KAgGeF₆ (P321, no. 150) | hybrid DFT (HSE06) | theoretical minimum vertical gap between the valence and conduction bands 5.00 eV | theoretical band gap including spin-orbit coupling 4.86 eV | volumetric mass density 3.57 g/cc | energy relative to the most stable decomposition products -12 meV atom⁻¹
Rb₂PdTeO₅ (Cmcm, no. 63) | hybrid DFT (HSE06) | theoretical minimum vertical gap between the valence and conduction bands 3.47 eV
olivine-type Cd2GeO4 (Pnma) | hybrid DFT (HSE06) | theoretical minimum vertical gap between the valence and conduction bands 2.83 eV | theoretical band gap including spin-orbit coupling 2.83 eV | volumetric mass density 6.21 g/cc | energy relative to the most stable decomposition products -41 meV atom⁻¹ [experimental value: band gap = 3.15 eV (indirect), density = 6.4 g/cm³ (olivine, direct density measurement)]
Sr₃SiO (Pnma, no. 62) | hybrid DFT (HSE06) | theoretical minimum vertical gap between the valence and conduction bands 0.77 eV | theoretical band gap including spin-orbit coupling 0.76 eV | volumetric mass density 3.98 g/cc | energy relative to the most stable decomposition products -13 meV atom⁻¹ [experimental value: optical gap = 0.84 eV (from a Tauc plot for a direct gap, at room temperature, by diffuse reflectance, on a pressed powder)]
bismuth dioxide (Pna2₁, no. 33) | hybrid DFT (HSE06) | theoretical minimum vertical gap between the valence and conduction bands 2.32 eV [experimental value: BiO2 (monoclinic, C2/c): optical gap = 2.0 eV (powder, UV-Vis diffuse reflectance)]
Ru₂Nb₃O₁₀ (P4₂/mnm, no. 136) | r²SCANh | theoretical minimum vertical gap between the valence and conduction bands 0.98 eV | volumetric mass density 6.32 g/cc | energy relative to the most stable decomposition products 4 meV atom⁻¹
AlPoI (Pnma, no. 62) | hybrid DFT (HSE06) | theoretical minimum vertical gap between the valence and conduction bands 2.71 eV
Cu₂Ti₃O₇ (P-1, no. 2) | hybrid DFT (HSE06) | theoretical minimum vertical gap between the valence and conduction bands 2.32 eV